Within r²SCAN, scandium gallium nitride (Sc₅GaN₆) (space group Pmmm, No. 47) (remark: without LO-TO splitting) is found to have a maximum zone-center phonon frequency (no LO-TO splitting) of 681 cm-1.
Within vdW-DF3-opt1, yttrium scandium phosphide (YSc₃P₄) (space group Pm3̄m, No. 221) is found to have a theoretical energy band gap of 0.00 eV.
Within GW (G0W0 from r2SCAN), sodium rhodium telluride (NaRhTe₂) (space group P3̄m1, No. 164) is found to have a theoretical energy band gap of 0.97 eV.
Within GFN1-xTB (tight binding), In₄PAs₂Sb (space group P4̄2m, No. 111) (remark: without LO-TO splitting) is found to have a maximum zone-center phonon frequency (no LO-TO splitting) of 317 cm-1.
cadmium mercury zinc telluride (CdHgZn₃Te₅) (space group R3m, No. 160) was studied in Stillinger-Weber (force field), where its modulus of rigidity (Hill average) equals 19.12 GPa, its isotropic Young's modulus in the Voigt–Reuss–Hill (VRH) scheme equals 50.77 GPa, its elastic stiffness c11 equals 81.76 GPa, its elastic stiffness c12 equals 38.47 GPa, its elastic stiffness c13 equals 32.48 GPa and its elastic stiffness c33 equals 73.04 GPa.
Within DFT-LDA, magnesium cadmium zinc oxide (MgCd₂ZnO₄) (space group P3m1, No. 156) (remark: doubtful: the gap is so narrow that the bands may be crossed or inverted) is found to have a theoretical energy band gap of 0.10 eV.
As measured, unstrained Ga2O3 (beta (monoclinic), C2/m) has a highest zone-centre phonon of 766.2 cm⁻¹ (single crystal, Raman spectroscopy). Within r²SCAN, β-Ga₂O₃ (space group C2/m, No. 12) (-2.4% biaxial strain in the (100) plane) (remark: without LO-TO splitting) is found to have a maximum zone-center phonon frequency (no LO-TO splitting) of 786 cm-1.
Within HSE, scandium aluminum oxide (ScAlO₃) (space group P2₁/m, No. 11) is found to have a theoretical direct band gap of 7.004 eV.